First-principles data

- In3AgAs2S2 in P-4m2, no. 115, pressurized to 3 GPa: rSCAN volume per atom 25.2 Å³/atom
- NbCs3Se3Te in R3m, no. 160: LDA volume per atom 37.2 Å³/atom
- CGe3Si in Imm2, no. 44: LDA volume per atom 16.8 Å³/atom
- Rb2TeS2 in Cmc21, no. 36, biaxially strained by +2% in the (001) plane: r²SCAN volume per atom 33.9 Å³/atom
- Mn4MgSe2Te3 in I-4m2, no. 119: HISS volume per atom 30.2 Å³/atom
- GaAgFr2F6 in Fm-3m, no. 225, biaxially strained by +0.75% in the (111) plane: r²SCAN+D3(BJ)-ATM volume per atom 17.6 Å³/atom
- SnPt2Ba2SbGe4 in Amm2, no. 38: r²SCAN volume per atom 23.6 Å³/atom
- ordered Zr0.5Ti0.5Si in P21/m, no. 11: PBEsol volume per atom 16.0 Å³/atom
- ordered Mg0.5Cd0.25Hg0.25Se in Pm, no. 6, biaxially strained by +0.5% in the (100) plane: PBEsol volume per atom 28.3 Å³/atom
- AlCuRu in I4mm, no. 107: LDA volume per atom 12.6 Å³/atom
- A15 SnTa3, biaxially strained by -2.4% in the (001) plane: r²SCAN+SOC volume per atom 18.0 Å³/atom; vs expt.: unstrained SnTa3 (Pm-3n): volume = 18.36 Å³/atom (diffraction)
- infinite-layer CuCaO2, uniaxial strain ε = -1.5% along [110]: PBEsol volume per atom 11.4 Å³/atom
- AlScPAs in R3m, no. 160: r²SCAN+D3(BJ)-ATM volume per atom 24.2 Å³/atom
- Pd7Ti in Fm-3m, no. 225: HSE06 volume per atom 14.8 Å³/atom
- AcLi2NaP2 in P-3m1, no. 164, biaxially strained by -3% in the (0001) plane: LDA volume per atom 18.4 Å³/atom
- TaLaO4 in Cmc21, no. 36, uniaxial strain ε = +1% along [010]: r²SCAN volume per atom 13.8 Å³/atom; vs expt.: unstrained TaLaO4 (Cmc21): volume = 13.70 Å³/atom (diffraction)
- SrCd2TeO6 in R-3: r²SCAN volume per atom 13.9 Å³/atom
- CdRb4P2 in R-3m, no. 166: r²SCAN+SOC volume per atom 40.6 Å³/atom
- Zr4As3PTe2Se2 in P1: PBEsol volume per atom 20.7 Å³/atom
- HfSc2Se4 in Cmmm, no. 65: MS1 volume per atom 22.7 Å³/atom
- Zr2MgN in C2/m, no. 12: HISS (remark: doubtful) volume per atom 17.8 Å³/atom
- PdPtSb2 in P-3m1: HSE06 volume per atom 20.5 Å³/atom
- ordered Hf1.5Zr0.5ZnN in Cm, no. 8: PBEsol volume per atom 15.3 Å³/atom
- PbHgS in P3m1, no. 156: r²SCAN volume per atom 29.1 Å³/atom